First-principles data

V3MnLi2O8 (space group P6_3mc) by DFT-PBE → lattice constant a 5.763 Å, lattice constant c 9.759 Å, density 4.136 g/cm³, mean distance to the nearest neighbour 1.921 Å
WZrSi4 (space group Amm2), same cell size and shape as TiWSi4 by DFT-PBE → mean distance to the nearest neighbour 2.559 Å, mean distance from the Zr site to its 10 nearest neighbours 2.713 Å
Zn5Se4Te (space group I-4m2), shear strain of +1.5% between the [110] and [001] directions by DFT (r2SCAN) → mean distance to the nearest neighbour 2.476 Å, shortest distance from Zn to its first shell of neighbours 2.459 Å, longest distance from Zn to its first shell of neighbours 2.605 Å
TiTaW2 (space group P-3m1), +2% uniaxial strain along [11-20], other dimensions held by DFT-PBE → density of states within about 0.4 eV of the Fermi level 1.015 states/eV per atom
Mo4SeS (space group P3m1) by rev-vdW-DF2 → density of states within about 0.4 eV of the Fermi level 0.827 states/eV per atom
In3Lu (space group Pm-3m) by rev-vdW-DF2 → mean Fermi velocity 7.949 10⁵ m/s, shear modulus (Hill average) 24.39 GPa, Young's modulus (Hill average) 64.02 GPa, elastic constant C11 84.80 GPa, elastic constant C12 42.88 GPa, elastic constant C44 26.99 GPa
TaAlO4 (space group C2/m) by DFT-PBEsol → density 6.376 g/cm³, mean distance to the nearest neighbour 1.868 Å, lattice constant a 12.17 Å, lattice constant b 3.785 Å, lattice constant c 6.459 Å, β of the conventional cell 107.7 °; vs observed: a = 12.135, b = 3.776, c = 6.449 Å (database entry for the structure in Z. Anorg. Allg. Chem. 596, on the paper's own axes); TaAlO4 (alumotantite, Pbcn): density 7.47 g/cm³
HfGeO4 (space group P-4m2) by DFT (LDA) → electron effective mass 0.23 electron masses